Formula; Space group; Theory; Atomic volume [Å³ per atom]; measured
indium aluminum phosphide (In2AlP3); P3m1; PET-OMat-S (machine-learned potential); 24.4; -
Al5 As5 In1 P1; Cm; MACE-MPA-0 (machine-learned potential); 23.7; -
chalcopyrite AgAlSe2; I-42d; PET-OMAD-S+D3(BJ) (machine-learned potential); 23.3; volume = 23.83 Å³/atom (diffraction)
LaYAl2O6; I-42m; SevenNet-l3i5 (machine-learned potential); 10.8; -